First-principles data

* RuNb2 (No. 140): HISS calculated band gap 0.00 eV
* AlIn4Sb5 (No. 44): hybrid DFT (HSE06) calculated band gap 0.63 eV
* ZrTe2 (No. 166), -1% biaxial strain in the (0001) plane: HSE06+D3(BJ) calculated band gap 0.00 eV
* ZrY2O5 (No. 36), on the lattice of Bi2ZrO5: DFT (r2SCAN) calculated band gap 3.85 eV
* Cd2HgSTe2 (No. 5): hybrid DFT (HSE06) calculated band gap 0.92 eV
* AlCd2NaSe3S (No. 8): DFT (r2SCAN) calculated band gap 1.98 eV
* Pb3GeS3Se (No. 160), on the lattice of Pb3SnS3Se: hybrid DFT (HSE06) calculated band gap 1.05 eV
* ZrAgAl (P-6m2): hybrid DFT (HSE06) calculated band gap 0.00 eV
* Ga2BaS2Te2 (No. 66): PBEsol+D3(BJ) calculated band gap 1.33 eV
* TeO2 (No. 5), -1.5% biaxial strain in the (100) plane: hybrid DFT (HSE06) calculated band gap 4.36 eV [experiment: unstrained TeO2 (P41212): band gap 3.58 eV (powder, 295 K, diffuse reflectance)]
* K3Cs2ClI4 (No. 71): optB86b-vdW calculated band gap 3.70 eV
* Cs4SeS5 (No. 8): hybrid DFT (HSE06) calculated band gap 2.28 eV